First-principles data

We ran DFT-r2SCAN on Ca2ScTaO6 (space group Fm-3m) and found that its atomic volume is 13 Å³/atom.
When Hf2TiSe6 (space group C2/m) (+0.5% uniaxial strain along [010]) is calculated with HSE06+D3, the atomic volume is 25 Å³/atom.
We ran DFT-PBEsol on Hf2Mn3Fe (space group R-3m) (+2.25% biaxial strain in the (10-10) plane) and found that its atomic volume is 14 Å³/atom.
In the lab, C2H6Zn (P21/c) shows a volume of 10.61 Å³/atom (150 K, diffraction). When C2H6Zn (space group P21/c) is calculated with rVV10, the atomic volume is 10 Å³/atom.